At the GGA-PBEsol level, a (101)-oriented slab of PtSi (about 8 Å thick, with Pd for the outermost Pt) shows a density of states within about 0.2 eV of the Fermi energy of 0.469 states/eV per atom.
At the GGA-PBEsol level, tetragonal MgSnP (space group P4/nmm) shows a lowest zone-centre optic mode frequency (negative when imaginary) of 40.62 1/cm.
According to DFT-LDA, a neutral Li interstitial in Rb2PtAs2 (space group C2/c) (30-atom cell) has a theoretical E_gap (HOMO-LUMO) of 0.056 eV.
According to HSE, Ba replacing La (Ba_La) in infinite-layer LaNiO2 (1 in 8) (remark: doubtful) has a M_tot per cell of 6.923 Bohr magnetons and a highest spin moment of any atom of 0.902 Bohr magnetons.
According to HISS, the (001) surface of orthorhombic Zn2NI (space group Pnma) (11.8 Å film) has an ionization potential of 7.11 eV.
According to r²SCAN, Cu substituting for Pt in Fe6CoPt (space group I4/mmm) (1 in 4) has a density of states within about 0.4 eV of the Fermi energy of 0.433 states/eV per atom, a spin polarisation near the Fermi level of -40.21 %, a M_tot per cell of 74.82 Bohr magnetons and a highest spin moment of any atom of 2.910 Bohr magnetons.
In experiments on Li (Im-3m), the volume is 21.63 Å³/atom (293 K, diffraction). According to AM05, bcc Li has a mean atomic volume of 20.9 Å^3/atom.
At the GGA-PBEsol level, tetragonal Y5Sc4Rh4 (space group I4/m) shows a heat of formation of -0.57 eV atom⁻¹.
At the GGA-PBEsol level, the (311) surface of Pt (7.1 Å film) shows a density of states within about 0.2 eV of the Fermi energy of 1.722 states/eV per atom.
According to DFT-LDA, SrCaNi3 (space group P3m1) (remark: doubtful: it includes the strain energy of another functional's geometry) has a heat of formation of -0.11 eV atom⁻¹.
According to GGA-PBEsol, a neutral Bi-on-Mg antisite defect (Bi_Mg) (site 1 of 3) in orthorhombic Mg5Y6Bi (space group Immm) (24-atom cell) has a density of states within about 0.4 eV of the Fermi energy of 0.765 states/eV per atom.
According to GGA-PBEsol, orthorhombic CoNi5 (space group Cmmm) has an a-axis length of 3.466 angstrom, a b lattice parameter of 10.41 angstrom and a c-axis length of 3.459 angstrom.
According to BEEF-vdW, the (010) surface of La3Au2Si4 (space group C2/m) (8.5 Å film) (remark: doubtful: it includes the strain energy of another functional's geometry) has a surface energy of 1.14 J m-2.
According to GGA-PBEsol, a neutral Zn vacancy (V_Zn) in gunningite (H2ZnSO5) (36-atom cell, from the pure elements) has a formation energy of 6.52 eV.
At the r2SCAN+SOC level, the (001) surface of monoclinic YAu4 (space group C2/m) (9.4 Å film) shows an electron work function of 4.82 eV.
According to rVV10, a neutral Br-on-S antisite defect (Br_S) in orthorhombic LuSBr (space group Pmmn) (24-atom cell, from the pure elements) has a formation energy of 1.57 eV.
According to evGW0@r2SCAN, the (010) surface of orthorhombic HfSiC2 (space group Pmc2_1) (6.2 Å film) has a theoretical band gap Eg of 1.71 eV.
At the GGA-PBEsol level, a (11-20)-oriented slab of Mn2ZnC (about 8 Å thick (on the ordered crystal's own axes), with Cr for the outermost Mn) shows a density of states within about 0.2 eV of the Fermi energy of 0.949 states/eV per atom, a spin polarisation near the Fermi level of 21.76 % and a highest spin moment of any atom of 1.812 Bohr magnetons.
According to GGA-PBEsol, a neutral Hf-on-V antisite in Hf2VPtN (space group P4/mmm) (30-atom cell, from the pure elements) has a formation energy of 0.39 eV.
According to MACE-MPA-0 (machine-learned potential), Bi substituting for Hf (site 2 of 2) in HfSnO4 (space group Pmmm) (1 in 4) has an energy of substitution of 8.07 eV.
At the r2SCAN+SOC level, the (11-20) surface of Hf3TiP4 (space group P3m1) (5.4 Å film) shows a density of states within about 0.2 eV of the Fermi energy of 0.416 states/eV per atom.
At the HSE level, the (110) surface of tetragonal BaAu2InSn (space group P4/nmm) (7.3 Å film) shows a density of states within about 0.2 eV of the Fermi energy of 0.500 states/eV per atom.
According to r2SCAN+rVV10, Au replacing Nb (Au_Nb) in 211 MAX phase Nb2AlC (1 in 16) has a density of states within about 0.4 eV of the Fermi energy of 0.363 states/eV per atom.
According to HSE, Zn replacing Al (Zn_Al) (site 2 of 2) in D022 VAl3 (1 in 27) has an energy of substitution of 0.62 eV.